cubic Co₂RuSn (No. 225) by HSE06 hybrid DFT (remark: doubtful: the cell is unstable against strain in DFT) => vL (polycrystal) 4.988 km/s, aggregate shear-wave velocity VS 2.703 km/s, θD from the mean sound velocity 369.1 K
monoclinic NbOCl₂Br (No. 12), at 2 GPa by r²SCAN+D3(BJ) => lowest zone-centre optic mode frequency (negative when imaginary) -97.78 cm-1
triclinic Cu₂GaAlS₃Se (No. 1), on the lattice of Cu2InAlS3Se by r2SCAN meta-GGA => avg. NN distance rNN 2.339 Å, ⟨d⟩ from the Ga site to its 4 NNs 2.370 Å
hexagonal PbZnSSe (No. 186) by rVV10 (remark: without LO-TO splitting) => top zone-centre optical mode 234 cm-1
orthorhombic Cd₂Be₂S₃Se (No. 38), at 7.5 GPa by MACE-MPA-0 (machine-learned potential) => atomic volume 18.5 Å³ per atom
monoclinic CuInSO (No. 12) by r2SCAN meta-GGA => atomic volume 17.5 Å³ per atom
tetragonal MgCd₄O₅ (No. 82) by DFT-LDA => atomic volume 14.9 Å³ per atom
nine-layer rhombohedral BaRuO₃ by HISS => atomic volume 13.4 Å³ per atom; vs expt.: volume 13.78 Å³/atom (diffraction)
tetragonal BeAg₂SnSe₄ (No. 82) by MACE-MPA-0 (machine-learned potential) => atomic volume 25.0 Å³ per atom
trigonal PtPbPO₆ (No. 149) by HSE06 hybrid DFT (remark: without LO-TO splitting) => top zone-centre optical mode 730 cm-1
AgAlS2 (P-4m2), at 0.5 GPa by r2SCAN meta-GGA => static k value 7.5
rhombohedral Ta₂Nb₃W (No. 166) by DFT (PBEsol) => formation energy 0.09 eV/atom